Measurements on AlAs (F-43m) find a volume of 22.67 Å³/atom (diffraction). We ran SevenNet-l3i5+D3(BJ) (machine-learned potential) on wurtzite AlAs (P63mc) and found that its V/N is 22.8 Å³/atom. In experiments on Bi (R-3m), the volume is 35.38 Å³/atom (diffraction). We ran PBE+D3 on rhombohedral Bi (R-3m) and found that its V/N is 35.9 Å³/atom. In experiments on HfO2 (P21/c), the volume is 11.53 Å³/atom (diffraction). We ran PET-OMAD-S+D3(BJ) (machine-learned potential) on anatase HfO2 and found that its V/N is 13.6 Å³/atom. We ran MACE-MPA-0 (machine-learned potential) on orthorhombic CsSnBr3 and found that its V/N is 39.5 Å³/atom. When Pb2SSe (R-3m) is calculated with rSCAN, the V/N is 27.8 Å³/atom. We ran rev-vdW-DF2 on InGa2N3 (P63/mcm) and found that its V/N is 17.2 Å³/atom. When O6 Si2 Sn1 (C2) is calculated with SevenNet-l3i5 (machine-learned potential), the V/N is 14.8 Å³/atom. When Ag3 As1 Ca3 P2 (P-62m) (P-62m ordered phase, 44% dissimilar pairs) is calculated with r²SCAN+D3(BJ)-ATM, the V/N is 20.1 Å³/atom. We ran PET-OMAD-S (machine-learned potential) on Cl1 P2 Sr1 Ta1 (Ima2) and found that its V/N is 22.7 Å³/atom. When Ag1 Cr1 P2 Se6 (C2) is calculated with DFT-LDA, the V/N is 22.0 Å³/atom. We ran optB88-vdW on Al1 As5 Bi1 Ga5 (P3m1) and found that its V/N is 25.6 Å³/atom. When Cu2 Ge1 Te4 Zn1 (I-42m) ((100)-plane biaxial strain: +1%) is calculated with PET-OMat-S (machine-learned potential), the V/N is 28.2 Å³/atom. When Ba2 O6 Ti1 Zr1 (P4/mmm) ((001)-plane biaxial strain: +2%) is calculated with rigid-ion Morse (force field), the V/N is 14.1 Å³/atom. We ran PBEsol+D3 on Ga1 In2 P3 (I-4m2) and found that its V/N is 23.5 Å³/atom. We ran SevenNet-0 (machine-learned potential) on Ge1 Si1 (P1) (at p = 5 GPa) (remark: doubtful) and found that its V/N is 19.2 Å³/atom. When Ba4 Nb1 O16 V6 (I-43m) is calculated with PBE+U, the V/N is 20.3 Å³/atom. As measured, O2 Sn1 (P42/mnm) has a volume of 11.92 Å³/atom (diffraction). When O2 Sn1 (P42/nmc) is calculated with DFT (PBEsol), the V/N is 11.4 Å³/atom. We ran DFT (PBEsol) on As4 Ga4 Sc1 Ta2 Y1 (C222) (-1% uniaxial strain parallel to [100]) and found that its V/N is 17.1 Å³/atom. We ran DFT (PBE) on Ge1 Pd1 Pt1 Si1 (Pm) and found that its V/N is 16.0 Å³/atom. Experiment gives unstrained WP2 (C2/m) a volume of 14.60 Å³/atom (diffraction). When alpha-WP2 (+0.8% uniaxial strain parallel to [010]) is calculated with PET-OMat-S (machine-learned potential), the V/N is 15.0 Å³/atom. In experiments on ZnS (P63mc), the volume is 19.81 Å³/atom (diffraction). When wurtzite ZnS (P63mc) is calculated with DFT-LDA, the V/N is 18.7 Å³/atom. We ran PET-OMat-S (machine-learned potential) on N5 Nb3 Ti2 (P-6m2) and found that its V/N is 10.6 Å³/atom. When Co8 Ga4 Ni3 V1 (R-3m) is calculated with DFT (PBE), the V/N is 11.6 Å³/atom. When C1 Si1 Sn1 Zr1 (P3m1) is calculated with DFT (PBEsol), the V/N is 19.2 Å³/atom.